Simulation summary

Mn3Ga (P63/mmc) by PBEsol (remark: not the ground state) => cell volume per atom 11.3 Å3/atom
Ag2HgGeS4 (I-4) by PBEsol => cell volume per atom 22.6 Å3/atom
MgAgBi (P4/nmm) by r2SCAN => cell volume per atom 23.6 Å3/atom
orthorhombic intermetallic MgSc₃Zn (Cmcm) by PBEsol => cell volume per atom 20.8 Å3/atom
rhombohedral bismuth antimonide (BiSb₃) (R-3m) by PBEsol => cell volume per atom 31.3 Å3/atom
monoclinic iron carbide (Fe₅C₂) (C2/c) by MACE-MPA-0 (machine-learned potential) => cell volume per atom 9.2 Å3/atom
MgHg2Zn2Te5 (I-4m2) by HSE06 => cell volume per atom 32.4 Å3/atom
orthorhombic Ge2 In1 Mg3 Pd2 Ru1 (Amm2) by HSE06 => cell volume per atom 16.8 Å3/atom
Ba3CaAu2O4Cl2 (Pm) by SevenNet-0 (machine-learned potential) => cell volume per atom 25.1 Å3/atom
Ni2InSn3 (P42/mcm) by r2SCAN => cell volume per atom 19.8 Å3/atom
tetragonal lead tin selenide (Pb₃SnSe₄) (P4/mmm) by MACE-MPA-0 (machine-learned potential) => cell volume per atom 29.6 Å3/atom
Ti2Sb2TeSe (Imm2) by r2SCAN => cell volume per atom 22.3 Å3/atom
MgSc5CuNi5 (Cm) by HSE06 => cell volume per atom 15.7 Å3/atom
inverse perovskite Ba₃PbO (Pm-3m) by PBEsol => cell volume per atom 31.7 Å3/atom; vs experiment: volume 32.54 Å³/atom (diffraction)
tetragonal intermetallic SrHfIr₂Al (I-4m2) by PBEsol => cell volume per atom 20.4 Å3/atom
monoclinic Al2 As6 B1 Ga3 (Cm) by SOGGA11 => cell volume per atom 21.2 Å3/atom
monoclinic ordered PbS₀.₂₅Se₀.₇₅ (C2/m) by PBEsol => cell volume per atom 27.6 Å3/atom
tetragonal SnS (tin monosulfide) (P4/nmm) by r2SCAN (remark: doubtful: it relaxed to a cell whose proportions differ from the given one's by over 8%) => cell volume per atom 26.7 Å3/atom; vs experiment: SnS (Pnma): volume 24.19 Å³/atom (diffraction)
NaCl-type lanthanum monosulfide by r²SCAN+D3(BJ)-ATM => cell volume per atom 25.2 Å3/atom; vs experiment: volume 25.08 Å³/atom (diffraction)
PdPtCuAl (Fmmm) by PBEsol => cell volume per atom 13.5 Å3/atom
cubic intermetallic Ta₃Rh (Pm-3n) by r2SCAN => cell volume per atom 17.0 Å3/atom
tetragonal Al2 S1 Si1 (I-42d) by r2SCAN => cell volume per atom 21.6 Å3/atom
tetragonal intermetallic Mn₂FeCo (I-4m2) by MEAM (force field) => cell volume per atom 11.8 Å3/atom
MgLaRhSi2 (F222) by r2SCAN => cell volume per atom 18.9 Å3/atom
rhombohedral Be4 O7 Se1 (R3) by HSE06 => cell volume per atom 8.5 Å3/atom
CdI2-type silicon disulfide (P-3m1) by LDA => cell volume per atom 17.4 Å3/atom; vs experiment: SiS2 (I-42d): volume 21.34 Å³/atom (diffraction)
TiCrAlC (P-6m2) by PBEsol => cell volume per atom 12.1 Å3/atom
trigonal yttrium iron oxide (YFe₂O₆) (P-31m) by PBEsol => cell volume per atom 10.9 Å3/atom
antiperovskite tetramanganese nitride (Pm-3m) by MACE-MPA-0 (machine-learned potential) => cell volume per atom 10.4 Å3/atom; vs experiment: volume 11.57 Å³/atom (diffraction)
monoclinic barium strontium hafnium selenide (Ba₃SrHf₂Se₈) (Pm) by r2SCAN => cell volume per atom 33.2 Å3/atom
Sr5AgO6 (C2/m) by PBEsol => cell volume per atom 16.1 Å3/atom
monoclinic barium copper antimonide (Ba₃Cu₄Sb₄) (C2/m) by r2SCAN => cell volume per atom 26.8 Å3/atom